DFT-LDA gives Fe (Fm3̄m, cubic) (remark: doubtful) a density of states within about 0.2 eV of the Fermi level of 1.546 states/eV per atom and a mean Fermi velocity of 3.906 10⁵ m/s.
r2SCAN+D3(BJ)-ATM predicts that NbO₅Ta (P1, triclinic) (remark: doubtful: it includes the strain energy of another functional's geometry) has an energy of mixing from Ta2O5 and Nb2O5 in the Cm structure of 5.134 meV/atom.
PBE0@PBE predicts that the (100) surface of orthorhombic MgSiN2 (Pna21) (5.3 Å film) has an ionization potential of 6.12 eV.
PW91 predicts that Cd₂MgS₄Zn (P3m1, trigonal) (remark: doubtful: it includes the strain energy of another functional's geometry) has an energy of formation of -0.87 eV per atom.
DFT (PBEsol) gives a neutral In-on-Mg antisite in Mg2In3AlO8 (R-3m) (28-atom cell, from the pure elements) a defect formation energy of 3.53 eV.
PET-OMAD-S (machine-learned potential) predicts that neutral Hg on the Cd site (Hg_{Cd}) in CdHgSSe (R3m, rhombohedral) (vs. pure elements, 28 atoms/cell) has a defect formation energy of 0.84 eV.
DFT-LDA predicts that a 2D form of Ga₂In₄SSe₅ (Cm, monoclinic) (layer number N = 1) (remark: doubtful: it includes the strain energy of another functional's geometry) has an energy of formation of -0.48 eV per atom.
PW91 gives Be5Au (F-43m) a density of states within about 0.4 eV of the Fermi level of 0.150 states/eV per atom.
DFT-LDA gives CN₂NbW₂ (P6̄m2, hexagonal) an elastic constant C33 of 889.5 GPa and an elastic constant C44 of 240.2 GPa.
DFT (PBEsol) predicts that the NbSi₄Ti(010) surface (Amm2, orthorhombic) (slab thickness = 5.3 Å) has a density of states within about 0.2 eV of the Fermi level of 0.680 states/eV per atom.
DFT (PBEsol) predicts that the BaMn₂P₂(101) surface (I4/mmm, tetragonal) (slab thickness = 7.2 Å) has a mean distance to the nearest neighbour of 2.419 Å, a distance between the film's outermost nuclei of 6.059 Å and a shortest distance between two atoms of 2.214 Å.
r2SCAN meta-GGA gives neutral Co on the Pt site (Co_{Pt}) in CoNiPt (P3m1, trigonal) (27-atom simulation cell) a density of states within about 0.4 eV of the Fermi level of 0.985 states/eV per atom, a spin polarisation near the Fermi level of -67.44 %, a net spin moment of the cell of 28.12 μB and a largest spin moment on one atom of 2.010 μB.
r2SCAN meta-GGA predicts that a N dopant on an O site (N_{O}) (3-fold site) in monoclinic BaBiO₃ (C2/m, monoclinic) (16.7% N doping) has a lattice constant a of 10.54 Å, a lattice constant b of 6.129 Å, a mean distance from the doped site to its 2 nearest neighbours of 2.116 Å and a change in volume per atom of -2.607 %.
DFT (PBEsol) predicts that Cd₂SSe (R3̄m, rhombohedral) (remark: doubtful) has a density of states within about 0.4 eV of the Fermi level of 0.141 states/eV per atom.
WC predicts that I substituting for Te (6-fold site) in a sheet of InAlSTe2 (25% I) has a density of states within about 0.4 eV of the Fermi level of 0.281 states/eV per atom.
r2SCAN+rVV10 gives As substituting for S (site 3 of 7) in Sn4S7Se (P3m1) (1 in 21) a net spin moment of the cell of 1 μB and a largest spin moment on one atom of 0.289 μB.
DFT (PBE) predicts that Gd₂LuO₆Sc (P2₁/c, monoclinic) (remark: doubtful) has a hole mass (harmonic mean over directions) of 1.057 m_e.
DFT-LDA gives PbBr2 (Pnma) a hole mass (harmonic mean over directions) of 1.065 m_e.
r2SCAN meta-GGA predicts that a Ga dopant on an Al site (Ga_{Al}) in Al₂PtRu (Fm3̄m, cubic) (25% Ga doping) has a density of states within about 0.4 eV of the Fermi level of 0.339 states/eV per atom.
LDA+SOC predicts that MoReS2Se2 (Cm) has a density of states within about 0.2 eV of the Fermi level of 0.422 states/eV per atom.
PET-OMat-S (machine-learned potential) gives the FeB-type SiTi(100) surface (slab thickness = 9.8 Å) a surface energy of 2.27 J/m².
PBE+D3(BJ) predicts that a Cl dopant on a S site (Cl_{S}) (next to 3 Mo) in MoS₂Se₆W₃ (P3m1, trigonal) (1-in-6 replacement) has a substitution energy of 1.17 eV.
HSE06@PBE predicts that MoS₂Se₂W (Cm, monoclinic) has a theoretical smallest direct gap of 1.862 eV. Measurements on MoS2Se2W (alloy, P63/mmc) find an optical gap of 1.74 eV (nanostructure, UV-Vis absorbance).
MACE-MPA-0 (machine-learned potential) predicts that KTaO3 (R3m) has a volume of 13.1 Å³ per atom. As measured, KTaO3 (Pm-3m) has a volume of 12.69 Å³/atom (298 K, diffraction).